Compound & Space group & System & measured & Method & Remark & Result \\
\hline
Cd$_{5}$Se$_{4}$Te & I4/mmm & - & - & r²SCAN & - & DOS near E$_{F}$ (about ±0.2 eV) 0.139 states/eV per atom \\
MoReTe$_{4}$ & P$\bar{6}$m2 & - & - & rev-vdW-DF2 & - & spin polarization near the Fermi level 11.97 %; largest on-site spin moment 0.374 μB \\
AgAlSiS4 & I-4 & - & - & PET-OMAD-S (machine-learned potential) & - & formation energy -0.72 eV per atom \\
RbAg$_{3}$I$_{6}$ & Cmmm & at 1.5 GPa & - & PBEsol & - & V/N 33.7 Å³/atom \\
Ba$_{2}$Ag$_{4}$CuGe$_{3}$ & P$\bar{4}$m2 & +1.5% biaxial strain in the (001) plane & - & r²SCAN & doubtful & DOS near E$_{F}$ (about ±0.2 eV) 0.392 states/eV per atom \\
Hg$_{4}$Cd$_{3}$Se$_{2}$Te$_{5}$ & R3m & - & - & r²SCAN & - & formation energy -0.37 eV per atom \\
SmAsO4 & I41/a & - & - & r2SCANh & - & largest on-site spin moment 4.927 μB \\
Na4AuI2Cl & P-1 & - & - & PET-MAD-S 1.6 (machine-learned potential) & - & bulk modulus B 20 GPa \\
Ti$_{3}$Al & Pm$\bar{3}$n & - & Ti3Al (P63/mmc): volume = 16.72 Å³/atom (300 K, diffraction) & PET-OMat-S (machine-learned potential) & - & V/N 16.8 Å³/atom \\
rock-salt MgSe & Fm$\bar{3}$m & at 2 GPa & - & PBEsol & - & V/N 19.6 Å³/atom \\
LaScOSe2 & P4/nmm & - & - & r²SCAN & - & formation energy -2.67 eV per atom \\
AgIn$_{6}$Sn & P4/mmm & - & - & r²SCAN & - & formation energy 0.06 eV per atom \\
Nb4P5 & I4/m & - & - & MACE-MPA-0 (machine-learned potential) & without LO-TO splitting & maximum zone-center phonon frequency (no LO-TO splitting) 294 cm-1 \\
PbZnSe$_{2}$ & Pmmn & - & - & LDA & without LO-TO splitting & maximum zone-center phonon frequency (no LO-TO splitting) 240 cm-1 \\
NaScTe2 & R-3m & - & - & PBEsol & without LO-TO splitting & maximum zone-center phonon frequency (no LO-TO splitting) 244 cm-1 \\
Cu4In3Bi & Cm & - & - & r²SCAN & - & V/N 19.1 Å³/atom \\
CsMnC$_{3}$N$_{3}$ & Fm$\bar{3}$m & -1.5% uniaxial strain along [111] & - & WC & - & magnetization M 0.12 μB/atom \\
TiNbNi$_{2}$Cu & Ama2 & - & - & r²SCAN & - & V/N 13.7 Å³/atom \\
P$_{2}$S$_{2}$Se & R$\bar{3}$m & - & - & SCAN & doubtful: it includes the strain energy of another functional's geometry & formation energy 0.16 eV per atom \\
Sc4Ag2PdAl & R-3m & - & - & r²SCAN & - & bulk modulus B 94 GPa \\
Sn$_{3}$TiS$_{4}$Se$_{4}$ & P2/m & - & - & r2SCAN+D3(BJ) & - & density 4.930 g/cm^3; mean nearest-neighbour distance 2.568 Å; lattice parameter along the a axis 6.066 Å; lattice parameter b 3.680 Å; c-axis length 12.80 Å; β (conventional cell) 90.83 ° \\
CsGeO$_{6}$Cl & P312 & - & - & LC-ωPBE & - & theoretical electronic band gap 9.61 eV \\
PtNb$_{2}$S$_{4}$Se$_{2}$ & C2/m & - & - & rVV10 & - & formation energy -0.86 eV per atom \\
AgFe$_{2}$SbTe$_{4}$ & Aem2 & - & - & HSE06 & - & magnetization M 0.00 μB/atom \\